Calculated properties

| compound | symmetry | case | observed | method | result |
|---|---|---|---|---|---|
| CuHf2Si4 | Cmcm | - | - | DFT-PBEsol | density 8.30 g/cm^3; energy relative to the most stable decomposition products -8 meV atom⁻¹; total DOS at the Fermi energy 0.26 per eV per atom |
| ZrO2 | Pca21 | - | ZrO2 (P21/c): band gap 5.5 eV; ZrO2 (monoclinic, P21/c): smallest direct gap 5.3 eV (electron energy loss spectroscopy) | DFT-HSE06 | calculated Eg (direct) 5.64 eV; calculated band gap including spin-orbit coupling 5.49 eV |
| Nb2ZrZnO8 | P2 | - | - | DFT-r2SCAN | density 5.59 g/cm^3; energy relative to the most stable decomposition products 17 meV atom⁻¹; cohesive energy 6.47 eV/atom |
| InPtLa | P-62m | - | - | r²SCAN+rVV10 | surface energy of the most stable facet and termination 1.19 J/m² |
| MgF2 | Pa-3 | Li on Mg's site | - | the study of a defect (r²SCAN, against HSE06's band edges, with one trapped carrier's self-interaction removed) | energy of formation of the defect with the Fermi energy at the gap centre, in the growth limit that favours it -0.98 eV |
| Co2U3Si7 | Cmmm | (151) surface plane | - | DFT-r2SCAN | WF 3.7 eV |
| Rh3Ni3Ti2 | Pmmm | - | - | DFT-r2SCAN | density 9.41 g/cm^3; energy relative to the most stable decomposition products 5 meV atom⁻¹; cohesive energy 5.54 eV/atom; total DOS at the Fermi energy 0.46 per eV per atom |
| ecandrewsite (TiZnO3) | - | (01-12) surface plane | - | r²SCAN+rVV10 | ionization potential (semilocal DFT) 6.90 eV; E_vac − E_CBM (semilocal DFT) 3.42 eV |
| V3Te | Pm-3n | (310) surface plane | - | DFT-r2SCAN | WF 3.8 eV |
| α-SrSiO3 | C2/c | - | - | r²SCANh | calculated E_gap 6.2 eV |
| Zn2MgS3 | Cmc21 | neutral S vacancy (VS), S-rich growth conditions | - | DFT-r2SCAN | formation enthalpy 4.2 eV |
| AlGaSb2 | R3m | - | - | DFT-r2SCAN | formation energy per atom -0.2 eV/atom |
| Sr4Ca3Co4GeP8O32 | P1 | - | - | r²SCAN+U | formation energy per atom -2.7 eV/atom |
| BiTeBr | P3m1 | - | - | the study of doping limits (r²SCAN+rVV10, against HSE06's band edges) | E_CBM − E_pin for n-type doping 0.13 eV; Fermi-level limit for hole doping, measured upward from the top of the valence band 0.27 eV |
| 1T-SnSe2 | P-3m1 | - | density 6.01 g/cm³ (trigonal), cohesive energy 3.03 eV per atom (heats of formation) | r²SCAN+rVV10 | density 5.80 g/cm^3; energy relative to the most stable decomposition products -64 meV atom⁻¹; cohesive energy 3.37 eV/atom |
| NaCeMo2O8 | I-4 | - | - | DFT-r2SCAN | density 4.93 g/cm^3; energy relative to the most stable decomposition products -41 meV atom⁻¹; cohesive energy 5.86 eV/atom |
| Ce3Cu4Si4 | Immm | - | - | DFT-r2SCAN | mean atomic volume 19 Å³ per atom |
| CaAgBi | P63mc | - | - | HSE06 with spin-orbit coupling | decrease in the HSE06 bandgap on including SOC 0.10 eV |
| Al2Pd2MgLi | Pmc21 | - | - | DFT-r2SCAN | density 5.45 g/cm^3; energy relative to the most stable decomposition products 84 meV atom⁻¹; cohesive energy 3.73 eV/atom; total DOS at the Fermi energy 0.30 per eV per atom |
| Pt4Zr3Sb4 | I-42m | (101) surface plane | - | DFT-r2SCAN | surface formation energy 1.4 J/m² |
| SnCdCu2SeS3 | Cm | - | - | DFT-HSE06 | calculated Eg (direct) 1.00 eV; calculated band gap including spin-orbit coupling 0.98 eV |
| CuCa3Sr | P21/m | (001) surface plane | - | DFT-r2SCAN | WF 2.6 eV |
| Mn2NbP12 | C2/c | - | - | r²SCAN+rVV10 | mean atomic volume 15 Å³ per atom |
| ScZn2SbO6 | R3 | - | - | DFT-r2SCAN | incompressibility 189 GPa |